DFT results

* rutile GeO2: r2SCAN (remark: doubtful: it includes the strain energy of another functional's geometry) E_form -1.81 eV per atom [experiment: formation enthalpy = -580.1 kJ/mol, or -2.004 eV/atom (298.15 K)]
* ScIn3N4 (Pm-3m): PET-OMat-S (machine-learned potential) E_form -0.26 eV per atom
* δ-Ni2Al3 (P-3m1): PBE E_form -0.62 eV per atom [experiment: formation enthalpy = -67.5 kcal/mol, or -0.585 eV/atom (298 K)]
* ZrSiO4 (C2): r2SCAN (remark: doubtful: it includes the strain energy of another functional's geometry) E_form -3.24 eV per atom [experiment: ZrSiO4 (I41/amd): formation enthalpy = -2024 kJ/mol (298 K, NIST-JANAF thermochemical tables)]
* In2BP3 (P3m1): MS2 (remark: doubtful: it includes the strain energy of another functional's geometry) E_form 0.09 eV per atom
* Ti2NbCAs2 (P3m1): SevenNet-l3i5 (machine-learned potential) E_form -0.78 eV per atom
* Ni3Co3Sn2 (Pmm2): PBEsol E_form -0.05 eV per atom
* Ta2O5 (Cmmm): PBEsol E_form -2.90 eV per atom [experiment: Ta2O5 (β, orthorhombic): formation enthalpy = -3.0313 eV/atom]